formula  space group  system  functional  calculated Eg [eV]  experimental value
MgIn2SnN4  I-4  -  r2SCAN+rVV10  0.7  -
Li2MgNiAs2  I-42d  -  r2SCAN+rVV10  0.1  -
NbSbO5  Cc  -  DFT (r2SCAN)  3.0  -
BaCa11C24  Pm  -  r2SCANh  3.4  -
AlGeSbO6  P42nm  -  DD-r2SCANH with spin-orbit coupling  5.3  -
Cs3NaW2S8  P-3m1  -  DFT (r2SCAN)  2.4  -
La2GaAlO6  R-3  start: r²SCAN  GW (G0W0@r2SCAN)  6.8  -
Lu3Nb2WO12  P-1  -  DFT (r2SCAN)  1.1  -
CaHgSe2  Pnnm  -  hybrid DFT (HSE06)  2.8  -
SrSnAs2  R-3m  -  hybrid DFT (HSE06)  0.0  -
PbCd16Ge15N32  P1  -  r2SCANh  1.9  -
CaLu2ZrSeS5  P1  -  DD-r2SCANH with spin-orbit coupling  2.6  -
PbB4O7 (lead tetraborate)  Pmn21  -  G0W0 with spin-orbit coupling  6.1  -
CaCd11Zn11BeO24  P1  -  B3LYP  2.1  -
In10Ga4Se21  P31c  -  r2SCAN+rVV10  0.9  -
AlHf6Ge13O38(AsO4)  P-1  -  hybrid DFT (HSE06)  5.5  -
NaFe10Co12Bi2  Pmmm  -  DFT (r2SCAN)  0.0  -
SrCaCuSF3  P4/nmm  -  hybrid DFT (HSE06)  2.8  -
La3Bi5O8I4Cl4  Pmm2  -  hybrid DFT (HSE06)  2.4  -
Al5O6(AsO4)  P1  -  hybrid DFT (HSE06)  5.4  -
NaSc6RhI12  R-3  -  hybrid DFT (HSE06)  0.8  -
Y2Al2C3  C2/m  -  hybrid DFT (HSE06)  0.2  -
KTe4  P21/c  -  DFT (r2SCAN)  0.8  -
ZnBeS2  Pna21  -  DD-RSH-CAM with spin-orbit coupling  5.3  -
ZnGaSbTe  Pmn21  -  hybrid DFT (HSE06)  1.5  -
NH4Cd2F5  Pnma  -  DFT (r2SCAN)  4.4  -
Cu3Cd2Zn2Al3Te8Se2  C2  -  DFT (r2SCAN)  1.3  -
NaLiIn2Te4  I-4  -  HSE06+D3  2.4  -
K5AgPb3I12  Pm  -  HSEsol  3.3  -
NaCr4Ru(CO)20(C2HNF2)3(CN)F2  P1  -  hybrid DFT (HSE06)  2.3  -
AgBiI4 (silver bismuth tetraiodide)  P2/c  -  hybrid DFT (HSE06)  2.9  AgBiI4 (rudorffite, hexagonal setting, R-3m): band gap = 1.72 eV (powder, UV-vis diffuse reflectance)
GaVO4 (gallium vanadate)  P42/nmc  -  DFT (r2SCAN)  3.0  -